DFT results

Within DFT-PBEsol, HP-bismuth sesquioxide [P31c] (-1.6% biaxial strain in the (10-10) plane) is found to have an atomic volume of 15.0 A^3/atom. In experiments on unstrained Bi2O3 (P-421c), the volume is 16.91 Å³/atom (diffraction).